Calculated properties

Within r²SCAN+rVV10, oldhamite (calcium monosulfide) is found to have an average volume per atom of 22.8 Å^3/atom. In the lab, it shows a volume of 23.03 Å³/atom (diffraction).

Within r²SCAN+U, MnVO3(AsO4) [P1] is found to have an average volume per atom of 12.0 Å^3/atom.

Within r2SCAN, NiLi$_{2}$N [P4/mmm] is found to have an average volume per atom of 14.2 Å^3/atom.

Within r²SCAN+U+rVV10, Mn(OH)3 [Cc] is found to have an average volume per atom of 7.4 Å^3/atom.

Mg6Ni7Be16 [Fm-3m] was studied in r2SCAN, where its average volume per atom equals 10.8 Å^3/atom.

AgMnSe$_{2}$O$_{6}$ [P2$_{1}$/c] was studied in r2SCAN, where its average volume per atom equals 13.1 Å^3/atom.

CoP3 [Im-3] was studied in r²SCAN+rVV10, where its average volume per atom equals 14.1 Å^3/atom. In experiments on CoP3 (Im-3), the volume is 14.33 Å³/atom (diffraction).

Be$_{3}$AsP [I2$_{1}$2$_{1}$2$_{1}$] was studied in r2SCAN, where its average volume per atom equals 13.9 Å^3/atom.

Within r2SCAN, TcZr$_{4}$B$_{2}$As [P4/mbm] is found to have an average volume per atom of 16.2 Å^3/atom.

Mn$_{2}$SiN$_{4}$ [Fd$\bar{3}$m] was studied in r2SCAN, where its average volume per atom equals 9.0 Å^3/atom.

Within r²SCAN+U, Fe$_{2}$OCl$_{4}$ [Amm2] is found to have an average volume per atom of 27.6 Å^3/atom.

Within PBE, fluoborite (Mg$_{3}$BO$_{3}$F$_{3}$) is found to have an average volume per atom of 10.8 Å^3/atom. Experiment gives it a volume of 10.41 Å³/atom (diffraction).

Within PBE, AuPtLu [F$\bar{4}$3m] is found to have an average volume per atom of 23.4 Å^3/atom.

Within PBE, Ni$_{3}$W$_{2}$Si [P6$_{3}$/mmc] is found to have an average volume per atom of 12.3 Å^3/atom.

Within r2SCAN, half-Heusler MgNiBi [F-43m] is found to have an average volume per atom of 19.9 Å^3/atom.

Within r2SCAN, Cu$_{2}$Pr$_{4}$O$_{7}$ [C2/m] is found to have an average volume per atom of 15.2 Å^3/atom.

MoNi5Be2 [I4/mmm] was studied in r2SCAN, where its average volume per atom equals 10.2 Å^3/atom.

Within r²SCAN+U, Fe$_{2}$Ba$_{3}$O$_{7}$ [I4/mmm] is found to have an average volume per atom of 14.0 Å^3/atom.

Rb2MnSb4O12 [C2/m] was studied in r2SCAN, where its average volume per atom equals 17.1 Å^3/atom.

Within r2SCAN, BiYTe$_{3}$ [R$\bar{3}$m] is found to have an average volume per atom of 36.4 Å^3/atom.

Within PBE, Ti3RhB4 [Pmmm] is found to have an average volume per atom of 10.2 Å^3/atom.

Within PBE, BiVO$_{4}$ (bismuth vanadium tetraoxide) [P321] is found to have an average volume per atom of 23.4 Å^3/atom. Experimentally, BiVO4 (Pbcn) has a volume of 13.44 Å³/atom (diffraction).

Within r2SCAN, Al$_{4}$Nb [I4/m] is found to have an average volume per atom of 16.0 Å^3/atom.

SnMg$_{2}$Li$_{3}$ [P6$_{3}$/mmc] was studied in PBE, where its average volume per atom equals 19.8 Å^3/atom.

Within r²SCAN+rVV10, MgSO$_{3}$·6H$_{2}$O [R3] is found to have an average volume per atom of 8.6 Å^3/atom. Measurements on MgSO3·6H2O (R3) find a volume of 8.90 Å³/atom (diffraction).

Within r²SCAN+rVV10, HgRb$_{2}$Cl$_{4}$ [I4/mmm] is found to have an average volume per atom of 31.8 Å^3/atom.

IrLiGe$_{4}$ [I4/mcm] was studied in r2SCAN, where its average volume per atom equals 15.8 Å^3/atom.

Within r²SCAN+rVV10, Cu2Te [Fm-3m] is found to have an average volume per atom of 18.8 Å^3/atom.

Within r2SCAN, Ni$_{4}$USi [Cmmm] is found to have an average volume per atom of 13.3 Å^3/atom.

Mn$_{3}$La$_{4}$I [Im$\bar{3}$m] was studied in PBE, where its average volume per atom equals 27.4 Å^3/atom.

Y2B4O8(C2O4) [P-1] was studied in r2SCAN, where its average volume per atom equals 12.1 Å^3/atom.

Within HSE06, Sm$_{2}$O$_{3}$ (samarium sesquioxide) [R$\bar{3}$c] is found to have an average volume per atom of 15.8 Å^3/atom. Measurements on Sm2O3 (C2/m) find a volume of 14.97 Å³/atom (diffraction).